First-principles data

Nb$_{2}$Te (space group P4/nmm, #129) by HSE06+D3(BJ) → cell volume per atom 19.6 Å³/atom
RbAgSb2S4 (space group C2) by SG4 → cell volume per atom 30.3 Å³/atom
CdBiP (space group I2$_{1}$2$_{1}$2$_{1}$, #24) by DFT-LDA → cell volume per atom 25.4 Å³/atom
TaSe2 (space group R-3m) by r2SCAN+D3(BJ) → cell volume per atom 22.4 Å³/atom [observed: TaSe2 (P63/mmc): volume 21.58 Å³/atom (diffraction)]
VCuGa$_{2}$ (space group P4/mmm, #123) by GGA-PBEsol → cell volume per atom 13.2 Å³/atom
SrMgCo2Si2 (space group P-3m1) by r2SCAN+rVV10 → cell volume per atom 17.1 Å³/atom
WAs$_{2}$ (space group C2/m, #12) by PET-OMat-S (machine-learned potential) → cell volume per atom 17.4 Å³/atom
BaMg$_{2}$N$_{2}$ (space group P$\bar{3}$m1, #164), pressure: 3 GPa by GGA-PBEsol → cell volume per atom 15.0 Å³/atom